- trigonal SrH2S2 [No. 164], point defect Vac_Sr⁰, calculated in a cell of 45 atoms: HSE06+D3(BJ) (remark: doubtful: the result may have an error that comes from the set-up or the analysis) largest on-site spin moment 0.088 μ_B
- HPb2PF10 [P-1], Sb substituting for Pb, 1 in 4: r2SCAN+rVV10 (remark: doubtful: differences from other cells or methods may come from unequal k-meshes, smearings or other settings) largest on-site spin moment 0.194 μ_B
- NiWO4 [P21/c], (010) surface, 4.7 Å film: vdW-DF-cx largest on-site spin moment 1.552 μ_B
- hexagonal delafossite CuScO2, substitutional vanadium impurity at the Sc site, 1 of 8 replaced: DFT (r2SCAN) (remark: doubtful: the run may have ended in a false, metastable or unconverged electronic or spin state) largest on-site spin moment 1.699 μ_B
- Na2SrCoO4 [I-4]: DFT (r2SCAN) largest on-site spin moment 2.076 μ_B
- KMnCl3 [P-1]: DFT (LDA) largest on-site spin moment 4.695 μ_B [measured: KMnCl3 (β, Pnma): ordered moment = 3.78 μB (for Mn, spiral magnetic structure)]
- trigonal CoSrO6At [No. 149], point defect H_i⁰, calculated in a cell of 27 atoms: DFT (r2SCAN) (remark: doubtful) largest on-site spin moment 0.712 μ_B
- triclinic PdSi15O32 [No. 1]: DFT (r2SCAN) largest on-site spin moment 0.762 μ_B
- K4HClBr2 [P2/m], Se substituting for Cl, 1 in 4: r2SCAN+D4 (remark: doubtful: differences from other cells or methods may come from unequal k-meshes, smearings or other settings) largest on-site spin moment 0.789 μ_B
- tetragonal potassium uranate (K2UO4) [No. 139], substitutional vanadium impurity at the U site, 20% V substitution: LDA+U (remark: doubtful: this method may have relaxed the cell to another structure than the given one) largest on-site spin moment 0.162 μ_B
- wolframite-type nickel molybdate [No. 13]: AM05 (remark: not the ground state) largest on-site spin moment 1.483 μ_B [measured: NiMoO4 (C2/m): ordered moment = 1.62 μB (for Ni, 1.5 K, neutron powder diffraction)]
- Rb2ReCl6 [Fm-3m], (111) surface, 5.7 Å film: DFT (r2SCAN) (remark: not the ground state) largest on-site spin moment 2.070 μ_B
- BiInMn2O6 [R3]: DFT-PBEsol largest on-site spin moment 3.650 μ_B
- CoNi13Ge2 [P-6m2]: hybrid DFT (HSE06) largest on-site spin moment 2.189 μ_B
- trigonal CoAs2O6(10-11) [No. 162], 9.1 Å thick: EV93 (remark: not the ground state) largest on-site spin moment 2.678 μ_B
- potassium hexafluoroiridate(V) (KIrF6), (11-20) thin film, slab thickness of about 8 Å, indexed in the ordered cell, F atoms nearest the surface replaced with Cl: optPBE-vdW largest on-site spin moment 1.113 μ_B
- RbNdS2 [R-3m], (11-20) surface, 4.1 Å film: PBEsol+SOC largest on-site spin moment 2.842 μ_B, largest magnitude of the atomic orbital moment μL 1.783 μ_B
- orthorhombic WZrMn2O8(010) [No. 65], 3.5 Å thick: HSEsol (remark: not the ground state) largest on-site spin moment 3.488 μ_B
- monoclinic zinc molybdate (ZnMoO4) [No. 12], point defect Cl_O (site 3 of 5), 1 of 16 replaced: DFT (r2SCAN) (remark: doubtful: two programs disagree under PBEsol) largest on-site spin moment 0.490 μ_B
- hexagonal AlVLa3S7 [No. 173]: r2SCAN+rVV10 (remark: not the ground state) largest on-site spin moment 2.440 μ_B
- rhombohedral potassium niobium oxide [No. 160], point defect Sc_Nb, 1 of 7 replaced: r2SCAN-L largest on-site spin moment 0.108 μ_B
- cubic double perovskite strontium aluminum tantalate, point defect Zn_Ta, 1 of 4 replaced: WC largest on-site spin moment 0.280 μ_B
- Cu2NiSiO5 [C2/m], neutral Ni interstitial, 36-atom cell: hybrid DFT (HSE06) largest on-site spin moment 1.748 μ_B
- tetragonal U2O2Te(101) [No. 139], 11.1 Å thick: DFT-PBEsol largest on-site spin moment 2.053 μ_B
- rhombohedral VBaF6 [No. 148]: DFT (r2SCAN) largest on-site spin moment 0.960 μ_B
- monoclinic V2Ga2O7(110) [No. 12], 14.6 Å thick: DFT-PBEsol largest on-site spin moment 1.101 μ_B
- rhombohedral OsCoF6(11-20) [No. 148], 5.2 Å thick: HISS largest on-site spin moment 2.620 μ_B
- tetragonal ZnCe2BaS5 [No. 140]: N12 largest on-site spin moment 1.007 μ_B
- MnFe5Ni4 [P4mm], (110) surface, 6.9 Å film: hybrid DFT (HSE06) largest on-site spin moment 4.287 μ_B
- rhombohedral sodium manganese trichloride (NaMnCl3) [No. 148]: DFT-PBEsol largest on-site spin moment 4.319 μ_B
- monoclinic tungsten(VI) oxide [No. 14], point defect La_W (site 2 of 2), 1 of 8 replaced: DFT (r2SCAN) largest on-site spin moment 0.849 μ_B
- Ba2LaTaO6 [R-3], Ce substituting for Ba, 12.5% Ce: hybrid DFT (HSE06) largest on-site spin moment 1.071 μ_B